Simulation summary

At the SG4 level, Rb3TeH (Pm-3m, no. 221) (using the K3TeH cell parameters) shows a calculated VBM–CBM gap of 2.6 eV.
At the sX-LDA level, In3Al2P4As (R3m) (on the lattice of Ga3Al2P4As) shows a calculated VBM–CBM gap of 1.2 eV.
According to AM05, BNbO4 (I-4, no. 82) has a calculated VBM–CBM gap of 4.5 eV.
At the mBJ level, silver orthothiophosphate (Ag3PS4) (P-43m, no. 215) shows a calculated VBM–CBM gap of 1.1 eV. When Ag3PS4 (Pmn21) is measured, the band gap is 2.43 eV (powder, diffuse reflectance).
According to AM05, double perovskite strontium aluminum niobate has a calculated VBM–CBM gap of 3.0 eV.
According to HSE12s, CuAg (I41/amd, no. 141) has a calculated VBM–CBM gap of 0.0 eV.
At the LDA+U level, BeCd2ZnSe4 (R3m, no. 160) shows a calculated VBM–CBM gap of 0.7 eV.
At the DFT (PBEsol) level, NaAgGa2O4 (R-3m, no. 166) (1/1 superlattice) shows a calculated VBM–CBM gap of 0.2 eV.
At the HSE06 hybrid DFT level, rutile-type osmium(IV) oxide (shear strain of +1.8% between the [110] and [001] directions) shows a calculated VBM–CBM gap of 0.0 eV.
According to M11, monoclinic Ga2S3 (Cc) (-1.5% uniaxial strain along [010], other dimensions held) has a calculated VBM–CBM gap of 7.9 eV. Experimentally, unstrained Ga2S3 (Cc) has a band gap of 3.2 eV.
At the M06-SX level, CuAl3 (P-3m1, no. 164) shows a calculated VBM–CBM gap of 0.0 eV.
At the HSE06+D3(BJ) level, Sn2SiSe6 (R-3, no. 148) shows a calculated VBM–CBM gap of 1.1 eV.
According to TASK, SrCaAuP (F-43m) has a calculated VBM–CBM gap of 1.2 eV.
According to DD-RSH-CAM, In2Se5 (I4/m) has a calculated VBM–CBM gap of 2.2 eV.
According to rSCAN, B2NP (Pmn21) has a calculated VBM–CBM gap of 0.6 eV.
At the evGW0@PBEsol level, In2AlN3 (I-4m2) (+1.5% biaxial strain in the (001) plane) shows a calculated VBM–CBM gap of 1.2 eV.
At the HSE06 hybrid DFT level, ScIn2N3 (P3m1, no. 156) ((0001) biaxial strain, ε = -2%) shows a calculated VBM–CBM gap of 1.7 eV.
According to DD-RSH-CAM, Cs3KLi2P2 (Pm) (+2.25% shear strain between [001] and [010]) has a calculated VBM–CBM gap of 2.0 eV.
According to EV93, YSc2InN4 (I-4m2, no. 119) ((001) biaxial strain, ε = -1.6%) has a calculated VBM–CBM gap of 1.0 eV.
At the DD-r2SCANH level, diamond (carbon) shows a calculated VBM–CBM gap of 5.6 eV. When C (Fd-3m) is measured, the band gap is 5.3 eV (diamond, 298 K).
At the HSE06 hybrid DFT level, Ta2VN3 (Ima2) shows a calculated VBM–CBM gap of 0.0 eV.
According to HSE06 hybrid DFT, RhCo3Al4 (P4/mmm) has a calculated VBM–CBM gap of 0.0 eV.
At the HSE12s level, V4C3 (C2/m, no. 12) shows a calculated VBM–CBM gap of 0.0 eV.
According to DFT-LDA, MnPt5 (P4/mmm, no. 123) (remark: not the ground state) has a calculated VBM–CBM gap of 0.0 eV.
According to DFT (PBEsol), sodium tetrathioarsenate (Na3AsS4) (I-43m, no. 217) has a calculated VBM–CBM gap of 1.4 eV.
At the HSE06+D3(BJ) level, WMoS3Se (P3m1, no. 156) (+1.2% strain applied along the [0001] axis) shows a calculated VBM–CBM gap of 1.1 eV.
According to HSE06 hybrid DFT, Y2Ag2Ga (Cmmm) (on the lattice of Y2Cu2Ga) has a calculated VBM–CBM gap of 0.0 eV.
At the r2SCAN+SOC level, Cs2ZnF5 (P4/mmm, no. 123) ((001) biaxial strain, ε = +1%) shows a calculated VBM–CBM gap of 0.0 eV.
According to HSE06 hybrid DFT, La3PAs2 (Immm) (remark: doubtful: the gap is so narrow that the bands may be crossed or inverted) has a calculated VBM–CBM gap of 0.0 eV.
According to r2SCAN+D3(BJ), Hf4Au4InGa3 (P-43m, no. 215) (4 GPa) has a calculated VBM–CBM gap of 0.7 eV.
According to LDA (VWN), Sc3C2 (R-3m, no. 166) has a calculated VBM–CBM gap of 0.0 eV.
At the HSE06 hybrid DFT level, BaSr3Au4Sb4 (C2/m, no. 12) shows a calculated VBM–CBM gap of 0.0 eV.